compound; symmetry; system; theory; remark; calculated band gap [eV]; experimental value
Sr3S2Se; P-3m1; -; B3LYP; -; 3.67; -
rhombohedral Ga₄C₃; R3̄m; (0001)-plane biaxial strain: +1.6%, cell clamped out of plane; optB88-vdW; -; 0.20; -
VCl3; R-3c; -; DFT-PBEsol; -; 0.00; VCl3 (R-3): band gap = 2.08 eV (film, 1 layer, 4.3 K, scanning tunnelling spectroscopy)
rhombohedral Ga₂Zn₂O₅; R3m; (101̄0)-plane biaxial strain: +3%, cell clamped out of plane; DFT-HSE06; -; 2.66; -
tetragonal Mn₄Fe; I4/m; using the FeNi₄ cell parameters; HISS; doubtful: it relaxed to a cell whose proportions differ from the given one's by over 8%; 0.00; -
TiIrAl; P-62m; -; DFT-HSE06; -; 0.00; -
tetragonal AgPd₅; P4/mmm; -; DFT-HSE06; -; 0.00; -
H5NBr2; Imm2; -; r2SCAN+D3(BJ); -; 5.12; -
cubic Al₄ZnCa; F4̄3m; -; DFT-r2SCAN; -; 0.00; -
monoclinic V₂MgO₆; C2/m; biaxial ε∥ = +0.8%, (001) plane; PBEsol+U; doubtful: this method may have relaxed the cell to another structure than the given one; 2.80; -
tetragonal InScN₂; P4/nmm; -; B1WC; -; 1.55; -
tetragonal CuLaAg; P4/nmm; -; DFT-HSE06; -; 0.00; -
rhombohedral SnZnPb₂Te₄; R3m; -; TASK; -; 0.00; -
trigonal Mo₄NbZr; P3̄m1; -; HSEsol; -; 0.00; -
orthorhombic CuAg₃; Pmm2; -; DFT-HSE06; -; 0.00; -
orthorhombic ZnMg₃O₄; Pmmm; P = 12 GPa; DFT-HSE06; -; 5.28; -
trigonal Sr₃S₂Te; P3̄m1; -; DFT-HSE06; -; 2.37; -
orthorhombic Ni₂Te; Cmcm; (010)-plane biaxial strain: +1.5%, cell clamped out of plane; PBEsol+DMFT; -; 0.00; -
hexagonal SnLu₄C₂Sb; P6̄m2; using the Sc₄SnC₂Sb cell parameters; DFT-HSE06; -; 0.00; -
tetragonal PbAgTeF; P4/nmm; P = 1.5 GPa; DFT-PBEsol; -; 0.76; -
trigonal Pd₂YBaP₂; P3̄m1; -; vdW-DF3-opt2; -; 0.00; -
rhombohedral RuLiAs₂O₆; R3; -; HISS; "not the ground state; doubtful"; 2.63; -
triclinic VKOBr₃Cl; P1; -; DSH; -; 3.54; -
monoclinic As₂Se₃; P2₁/c; under uniaxial strain of -3% in the [001] direction, other dimensions fixed; HSE06+D3(BJ); -; 1.45; unstrained As2Se3 (P21/c): band gap = 2.1 eV (crystalline)
zircon-type VBiO₄; -; -; r2SCANh; -; 3.55; -
rhombohedral PbMgF₆; R3̄; using the CdPbF₆ cell parameters; DD-RSH-CAM; -; 9.28; -
rhombohedral InAuO₂; R3̄m; -; DFT-r2SCAN; -; 0.27; -
K2BiRuO6; Fm-3m; -; SCAN; -; 0.00; -
trigonal Ga₂InScN₄; P3m1; P = 1.5 GPa; CAM-B3LYP; -; 5.23; -
C49 HfSi2; Cmcm; at 8 GPa; r2SCAN+SOC; -; 0.00; HfSi2 (Cmcm) at ambient pressure: band gap = 0 eV (metallic, no gap)
SrAl2GaSi; I4mm; -; DFT-HSE06; -; 0.00; -
orthorhombic AlMg; Pmmm; -; DFT-HSE06; -; 0.00; AlMg (phase not stated): band gap = 0 eV (metallic, no gap)